{"compound": "C1 N2 Zn1", "space_group": "Cmc2₁, #36", "method": "r2SCAN", "volume [Å³ per atom]": 13.1, "lab value": "C1 N2 Zn1 (I-42d): volume 13.16 Å³/atom (293 K, diffraction)"}
{"compound": "F6 Hg2 Si1", "space_group": "P3m1, #156", "method": "r2SCAN", "volume [Å³ per atom]": 17.8}
{"compound": "Cd2 P2 Sr2 Te1", "space_group": "R3̄m, #166", "method": "r2SCAN+rVV10", "volume [Å³ per atom]": 27.1}
{"compound": "Ba1 C4 O4", "space_group": "I4₁/a, #88", "method": "r2SCAN", "volume [Å³ per atom]": 13.5, "lab value": "Ba1 C4 O4 (I4/mcm): volume 13.94 Å³/atom (diffraction)"}
{"compound": "KBi2CuS4", "space_group": "Cm", "method": "r2SCAN+rVV10", "volume [Å³ per atom]": 24.5, "lab value": "KBi2CuS4 (Cmc21): volume 24.71 Å³/atom (diffraction)"}
{"compound": "C1 N2 O4 Pr2 Si1", "space_group": "P1̄, #2", "method": "r2SCAN+rVV10", "volume [Å³ per atom]": 13.4}
{"compound": "CuGaTe₂ (copper gallium telluride)", "space_group": "C222, #21", "method": "r2SCAN", "volume [Å³ per atom]": 27.3}
{"compound": "LaCuTeS", "space_group": "P21/c", "method": "r2SCAN", "volume [Å³ per atom]": 23.8, "lab value": "volume 23.46 Å³/atom (153 K, diffraction)"}
{"compound": "LiH", "space_group": "P63/mmc", "method": "r2SCAN", "volume [Å³ per atom]": 8.2, "lab value": "LiH (Fm-3m): volume 8.45 Å³/atom (diffraction)"}
{"compound": "VCrSi₄ (vanadium chromium silicide)", "space_group": "P4/mmm, #123", "method": "r2SCAN", "volume [Å³ per atom]": 12.1}
{"compound": "fluorite-type LuH2", "space_group": "Fm-3m", "method": "r2SCAN", "volume [Å³ per atom]": 10.4, "lab value": "volume 10.62 Å³/atom (diffraction)"}
{"compound": "TiBe5", "space_group": "P6/mmm", "method": "r2SCAN", "volume [Å³ per atom]": 9.4}
{"compound": "Hg2(CN2)Cl2", "space_group": "P21/c", "method": "r2SCAN", "volume [Å³ per atom]": 20.4, "lab value": "volume 19.75 Å³/atom (diffraction)"}
{"compound": "Ca-Hg-Pb compound CaHgPb", "space_group": "P6₃mc, #186", "method": "r2SCAN", "volume [Å³ per atom]": 27.9, "lab value": "CaHgPb (P63/mmc): volume 25.62 Å³/atom (diffraction)"}
{"compound": "CsRb2Ag3Sb2", "space_group": "R3m", "method": "r2SCAN", "volume [Å³ per atom]": 35.5}
{"compound": "Rh2O3", "space_group": "Pbcn", "method": "r2SCAN", "volume [Å³ per atom]": 10.2}
{"compound": "C2 Ge1 Th3", "space_group": "P6₃/mmc, #194", "method": "PBEsol", "volume [Å³ per atom]": 21.5}
{"compound": "LiPdIn4", "space_group": "Pmma", "method": "r2SCAN", "volume [Å³ per atom]": 22.4}
{"compound": "ZrAgGe", "space_group": "P4/nmm", "method": "r2SCAN", "volume [Å³ per atom]": 18.4}
{"compound": "CsSbO2", "space_group": "Pbcm", "method": "r2SCAN", "volume [Å³ per atom]": 25.0}
{"compound": "NaLi₄CuN₂ (sodium lithium copper nitride)", "space_group": "P6/mmm, #191", "method": "r2SCAN", "volume [Å³ per atom]": 12.0}
{"compound": "Cu-Au-Ga compound CuAuGa₈", "space_group": "Cmmm, #65", "method": "r2SCAN", "volume [Å³ per atom]": 18.3}
{"compound": "Nb-W compound NbW", "space_group": "P4/nmm, #129", "method": "r2SCAN", "volume [Å³ per atom]": 16.8}
{"compound": "As4 In1 Na1 Si2", "space_group": "I4̄, #82", "method": "r2SCAN+rVV10", "volume [Å³ per atom]": 24.2}
{"compound": "LiB6", "space_group": "Cmmm", "method": "r2SCAN", "volume [Å³ per atom]": 7.4}
{"compound": "H4 I2 N1 Na1", "space_group": "P4̄2m, #111", "method": "r2SCAN+rVV10", "volume [Å³ per atom]": 17.8}
{"compound": "NiBeSi (nickel beryllium silicide)", "space_group": "Pnma, #62", "system": "nonmagnetic calculation", "method": "r2SCAN", "volume [Å³ per atom]": 10.1}
{"compound": "CaZnH₄ (calcium zinc hydride)", "space_group": "I4̄2m, #121", "method": "r2SCAN+rVV10", "volume [Å³ per atom]": 11.5}
{"compound": "Al1 Ge1 Li1 O4", "space_group": "P6₄22, #181", "method": "r2SCAN+rVV10", "volume [Å³ per atom]": 13.8, "lab value": "Al1 Ge1 Li1 O4 (R-3): volume 11.98 Å³/atom (diffraction)"}
{"compound": "TbNi₂Ge₂ (terbium nickel germanide)", "space_group": "I4/mmm, #139", "method": "r2SCAN", "volume [Å³ per atom]": 15.9}
{"compound": "cubic perovskite KCaF₃", "method": "r2SCAN+rVV10", "volume [Å³ per atom]": 17.0}
{"compound": "HgBi₂P₂ (mercury bismuth phosphide)", "space_group": "C2/m, #12", "method": "r2SCAN+rVV10", "volume [Å³ per atom]": 27.1}